Simulation summary

Task: estimate the GGA-PBEsol result for PbSnO3 (lead tin oxide) (R-3).
Answer: elastic stiffness c33 18.39 GPa, elastic stiffness c44 17.85 GPa, VRH Poisson's ratio 0.253, polycrystalline P-wave velocity 3.076 km s⁻¹, polycrystalline transverse sound velocity 1.770 km s⁻¹ and θ_D from elastic constants 230.0 K

Q: What does LMBJ give for ScInN2 (scandium indium nitride) (P4/nmm)?
A: The hole effective mass (harmonic mean over directions) is 0.580 m_0.

Q: What does GGA-PBEsol give for Mg2Zn2STe3 (Pmm2)?
A: The mean atomic volume is 27.8 Å³/atom.

Q: What does r²SCAN give for the La-Y-Bi compound LaYBi2 (R-3m) (+0.5% (10-10) biaxial strain)?
A: The mean atomic volume is 34.4 Å³/atom.

In the lab, unstrained BeSe (F-43m) shows a band gap of 4.2 eV.
Task: estimate the DD-r2SCANH result for wurtzite BeSe (-1.5% (11-20) biaxial strain).
Answer: computed E_gap 4.48 eV

When unstrained BiCuOS0.5Se0.5 (alloy, P4/nmm) is measured, the band gap is 0.89 eV (infrared diffuse reflectance).
Q: What does HSE06+D3(BJ) give for Cu2Bi2O2SSe (P4mm) (+1.2% uniaxial strain along [001])?
A: The computed direct band gap is 1.700 eV, the energy difference ΔE with respect to the unstrained lattice is 0.563 meV atom⁻¹ and the stress along the uniaxial loading direction (positive for tension) is 0.978 GPa.

Measurements on unstrained Cu2HgGeS4 (high-temperature orthorhombic, Pmn21) find a band gap of 1.6 eV.
Task: estimate the HSE result for stannite-type Cu2HgGeS4 (+0.5% (110) biaxial strain).
Answer: computed direct band gap 1.182 eV, energy difference ΔE with respect to the unstrained lattice 0.411 meV atom⁻¹ and average of the two in-plane principal stresses (tension taken as positive) 0.658 GPa

Q: What does PET-OMat-S (machine-learned potential) give for ZrV2N3 (P4/mmm)?
A: The mean atomic volume is 10.1 Å³/atom.

Q: What does r²SCAN give for Al6P5As (P3m1) (P = 0.5 GPa)?
A: The volume strain ε_V is -0.557 %.

Q: What does r²SCAN give for the Hf-Ta-Al compound HfTaAl2 (Cmmm) (in the TiTaAl2 lattice)?
A: The resistivity ρ at 300 K is 14.2 μΩ cm.

Q: What does LDA give for AlAsSiSe (P3m1) (remark: doubtful)?
A: The ε_∞ (isotropic average) is 9.201 and the long-wavelength index of refraction (isotropic average) is 3.033.

Task: estimate the AM05 result for ZnCd3S4 (P-43m).
Answer: enthalpy of mixing ΔH_mix from the F-43m end members ZnS and CdS 10.28 meV atom⁻¹

Task: estimate the GGA-PBEsol result for the Ti-Zn-Sn compound TiZn2Sn (P4/mmm).
Answer: resistivity ρ at 300 K 9.4 μΩ cm

Q: What does AM05 give for MgGa2HfO6 (magnesium gallium hafnium oxide) (R3) (+1.2% uniaxial strain parallel to [11-20])?
A: The computed direct band gap is 3.627 eV.

Task: estimate the PBEsol+U result for KNiF2Cl2 (P4/mmm) (in the KTiF2Cl2 lattice).
Answer: DOS near E_F (about ±0.2 eV) 0.199 states/eV per atom

Q: What does r2SCAN+rVV10 give for the Pt-Co-Al-Ga compound Pt2Co4AlGa5 (I4/mmm)?
A: The formation energy per atom is -0.35 eV/atom.

Q: What does SOGGA11 give for CeCoSi3 (Fmm2)?
A: The mean atomic volume is 16.5 Å³/atom.

Q: What does HSE give for LaScCS (R3m)?
A: The electron band mass is 0.41 m_0.

Task: estimate the PBEsol+SOC result for the Fe-Ru-Ir-Al compound Fe4RuIrAl6 (I4/mmm) (remark: doubtful: the cell and its end members may not have kept one structure).
Answer: enthalpy of mixing ΔH_mix from the P4/mmm end members Fe2IrAl3 and Fe2RuAl3 -7.633 meV atom⁻¹

Task: estimate the GGA-PBEsol result for Al3P2As (P3m1).
Answer: polycrystalline transverse sound velocity 3.932 km s⁻¹ and θ_D from elastic constants 470.7 K

Q: What does GGA-PBEsol give for the Lu-Au compound LuAu4 (I4/mmm) (in the LaAu4 lattice)?
A: The mean nearest-neighbour distance is 2.775 Å and the mean bond length between the Lu site and its 8 nearest neighbours is 3.102 Å.

Task: estimate the GGA-PBEsol result for TiSSe (Pnma).
Answer: DOS near E_F (about ±0.4 eV) 0.269 states/eV per atom, modulus of rigidity (Hill average) 16.06 GPa, Young's modulus (Voigt–Reuss–Hill average) 41.31 GPa, VRH Poisson's ratio 0.286, polycrystalline P-wave velocity 3.488 km s⁻¹ and polycrystalline transverse sound velocity 1.909 km s⁻¹

Q: What does GGA-PBEsol give for the Au-Al compound Au2Al (I4/mcm) (in the Au2In lattice)?
A: The mean nearest-neighbour distance is 2.840 Å and the mean bond length between the Al site and its 8 nearest neighbours is 2.845 Å.

Task: estimate the r²SCAN result for Cs2KRbAgAuP2 (P1).
Answer: mass per unit volume 4.861 g/cm³, mean nearest-neighbour distance 2.972 Å, cell length a 6.250 Å, unit cell dimension b 6.377 Å, lattice parameter c 6.807 Å and mean bond length at the Au site for 2-fold coordination 2.409 Å

Q: What does LDA give for the Pt-Co-Al compound Pt2CoAl3 (P4/mmm) (+0.75% uniaxial strain parallel to [110])?
A: The DOS near E_F (about ±0.2 eV) is 0.580 states/eV per atom.

Q: What does GGA-PBEsol give for Ti6GaSn2 (P-62m)?
A: The resistivity ρ at 300 K is 57.1 μΩ cm.

Task: estimate the r²SCAN result for the Mn-Re-Ir compound MnReIr10 (C2/m).
Answer: formation energy per atom -0.14 eV/atom

Q: What does PET-OMat-S (machine-learned potential) give for the La-Mn-Fe-Sn compound LaMnFeSn2 (I-4m2) (remark: not the ground state; without LO-TO splitting)?
A: The highest optical phonon frequency at Γ is 219 cm⁻¹.

Q: What does vdW-DF give for Cu2CdSnSSe3 (Cm) (remark: doubtful: it includes the strain energy of another functional's geometry)?
A: The formation energy per atom is -0.35 eV/atom.

Q: What does r²SCAN give for Ti4PtPd (P4/mmm)?
A: The formation energy per atom is -0.62 eV/atom.

Task: estimate the SevenNet-l3i5 (machine-learned potential) result for BaCu2Te2 (barium copper telluride) (P-3m1).
Answer: mean atomic volume 28.1 Å³/atom

Task: estimate the HSE result for the Co-In compound CoIn (Pm-3m).
Answer: computed E_gap 0.00 eV